formula, symmetry, functional, result, experiment
AgH₇C₅O₂, P2₁/c, r2SCAN+rVV10, volume 8.7 Å^3/atom, -
calcia, -, evGW0 from r2SCAN, minimum direct band gap (evGW0) 7.28 eV, "smallest direct gap = 6.88 eV (NaCl structure, 2 K, at X)"
spinel zinc gallium oxide, -, "a hybrid's calculation of manganese's light (HSE06 ΔSCF on r2SCAN+U's structure, scaled to measurement)", E_em(Mn²⁺) 2.419 eV, -
NaBa8Zn7As8F8, I-4m2, r2SCANh, density ρ 5.55 g cm⁻³; energy relative to competing phases 26 meV per atom, -